First-principles data

Calculations on a (0001)-oriented Mo2W2Ta surface (space group R-3m, No. 166) (13.7 Å film) with HSE03 yield an electron work function of 4.07 eV. Calculations on a (11-20)-oriented Sc4MgC2S surface (space group P-6m2, No. 187) (8.4 Å film) with r²SCAN yield a mean NN distance of 2.337 Å, a vertical distance between the film's topmost and bottommost nuclei of 7.506 Å and a shortest interatomic distance of 2.101 Å. With PET-OMAD-S (machine-learned potential), we obtain for Zr2NbCN2 (space group I4/mmm) a bulk modulus B0 of 233 GPa. With HSE, we obtain for Se at the As position (Se_{As}) in MgBa2As2 (space group Ibam, No. 72) (1 in 12) a calculated largest eigenvalue gap in the neighborhood of the Fermi level of 1.291 eV and a calculated occupied-unoccupied gap of 0.000 eV. With GGA-PBEsol, we obtain for Pt2HfO6 (space group P-31m, No. 162) (remark: doubtful) a CBM effective mass of 0.79 mₑ. Calculations on Pt7Au2 (space group P-31m) with EAM (force field) yield a VRH shear modulus G of 43.66 GPa, a Young's modulus E in the Hill approximation of 122.0 GPa, an elastic constant C11 of 272.5 GPa, an elastic constant C12 of 165.6 GPa, an elastic constant C13 of 153.7 GPa and an elastic constant C33 of 297.6 GPa. Calculations on the (110) surface of Y4IrAg3 (space group P4/mmm) (7.4 Å film) with r²SCAN yield a mean density of states in a window of roughly ±0.2 eV centred on EF of 0.765 states/eV per atom. With GGA-PBEsol, we obtain for a (100)-oriented AuZr2C surface (space group Cmcm, No. 63) (4.9 Å film) an electron work function of 3.66 eV. Calculations on a (11-20)-oriented AgSr2O2Br surface (space group R-3m, No. 166) (4.0 Å film) with HSE yield a calculated minimum direct band gap of 3.237 eV. Calculations on the (001) surface of LaPdSn2 (space group Cmcm) (6.9 Å film) with HSE (remark: doubtful: it includes the strain energy of another functional's geometry) yield a specific surface energy of 0.94 J m-2. Calculations on a (001)-oriented Zn2Y3Si4 surface (space group C2/m, No. 12) (15.7 Å film) with PET-OMat-S (machine-learned potential) yield a specific surface energy of 1.01 J m-2. Calculations on Al4CdMnO8 (space group F-43m, No. 216) with DFT-LDA yield an average volume per atom of 9.9 Å3/atom. With HISS, we obtain for a (010)-oriented CdMg2Te3 surface (space group Cc, No. 9) (20.5 Å film) a calculated minimum direct band gap of 3.135 eV. With r2SCAN+rVV10, we obtain for a (110)-oriented HfFe2F8 surface (space group I-42m, No. 121) (7.0 Å film) a largest on-site spin moment of 3.540 Bohr magnetons. Calculations on a neutral Ba monovacancy (V_{Ba}) (16-fold site) in Al6Ba5 (space group P-6m2, No. 187) (33-atom cell, Al-rich) with PET-MAD-S 1.6 (machine-learned potential) yield an E_f of 0.90 eV. Calculations on the (0001) surface of YF3 (space group P-3c1) (10.4 Å film) with HSE yield a specific surface energy of 0.50 J m-2. Calculations on Sn at the Tl position (Sn_{Tl}) (site 1 of 2) in TlRbBr3 (space group R-3, No. 148) (1 in 6) with GGA-PBEsol yield a calculated largest eigenvalue gap in the neighborhood of the Fermi level of 1.535 eV and a calculated occupied-unoccupied gap of 0.000 eV. Calculations on NiSeO3 (space group Pnma, No. 62) with optPBE-vdW (remark: not the ground state) yield a largest on-site spin moment of 1.590 Bohr magnetons. Experiment gives it an ordered moment of 2.11 μB (for Ni, 2.3 K, neutron powder diffraction). Calculations on a sheet of ordered Hf0.5Ti0.5Se1.25Te0.75 (space group Pm, No. 6) (1 layer) with HSE06+D3(BJ) yield a mean density of states in a window of roughly ±0.2 eV centred on EF of 0.175 states/eV per atom. With GGA-PBEsol, we obtain for a (11-20) film of Zn2Au4YMg (about 9 Å thick, with Cd for the outermost Au) a mean NN distance of 2.707 Å, a thickness between the outermost atoms of 7.674 Å and a separation between a replacement atom and the closest atom in the rest of the thin film of 2.719 Å. With GGA-PBEsol, we obtain for a (010)-oriented ordered Cd0.5Zn0.5Se0.5Te0.5 surface (space group Cc, No. 9) (8.6 Å film) an electron affinity of 3.89 eV. Calculations on CeNaSe2 (space group R-3m, No. 166) with GGA-PBEsol yield a total magnetic moment per atom of 0.25 μB per atom. Calculations on a neutral Sn monovacancy (V_{Sn}) (site 1 of 3) in BiSn5Mg6 (space group C2/m, No. 12) (24-atom cell) with r2SCAN+rVV10 yield a mean density of states in a window of roughly ±0.4 eV centred on EF of 0.385 states/eV per atom. With HISS, we obtain for ordered Hf0.5Ti0.5Se1.5Te0.5 (space group P21/m, No. 11) a mean density of states in a window of roughly ±0.4 eV centred on EF of 0.161 states/eV per atom. With r²SCAN, we obtain for a neutral Al-on-As antisite (Al_{As}) (site 1 of 3) in AlIn6P4As3 (space group Cm, No. 8) (42-atom cell) (remark: doubtful: the moment doesn't fit the electron count, so bands are partly filled on this k-mesh) a total spin moment per cell of 0.667 Bohr magnetons and a largest on-site spin moment of 0.057 Bohr magnetons. With TM, we obtain for neutral O in an interstitial position (O_{i}) in MgCa5 (space group P4/mmm, No. 123) (24-atom cell, Ca-rich) (remark: doubtful: it includes the strain energy of another functional's geometry) an E_f of -5.32 eV. With MS1, we obtain for neutral H in an interstitial position (H_{i}) in VZr6Sb2 (space group P31m, No. 157) (27-atom cell, from the pure elements) (remark: doubtful: it includes the strain energy of another functional's geometry) an E_f of -0.77 eV. Calculations on Sb at the Hg position (Sb_{Hg}) in HgLi2Br4 (space group P-42m, No. 111) (1 in 4) with DD-r2SCANH yield a calculated largest eigenvalue gap in the neighborhood of the Fermi level of 2.781 eV, a calculated occupied-unoccupied gap of 0.000 eV, a total spin moment per cell of 1 Bohr magnetons and a largest on-site spin moment of 0.480 Bohr magnetons. Calculations on Sr2B4SnPbS12 (space group P-1, No. 2) with GGA-PBEsol (remark: doubtful) yield a CBM effective mass of 0.85 mₑ. With SOGGA, we obtain for a (100)-oriented ZrScSi surface (space group P4/nmm, No. 129) (12.0 Å film) (remark: doubtful: it includes the strain energy of another functional's geometry) a specific surface energy of 1.76 J m-2. With HSE, we obtain for Ni at the As position (Ni_{As}) in Fe2SrNAs (space group Cmcm, No. 63) (1 in 6) a mean density of states in a window of roughly ±0.4 eV centred on EF of 0.211 states/eV per atom, a spin polarization near the Fermi level of 18.98 %, a total spin moment per cell of 44.95 Bohr magnetons and a largest on-site spin moment of 3.272 Bohr magnetons. With HSE06+D3, we obtain for a sheet of LaHCl2 (space group R3m) (1 layer) a calculated Eg of 5.90 eV.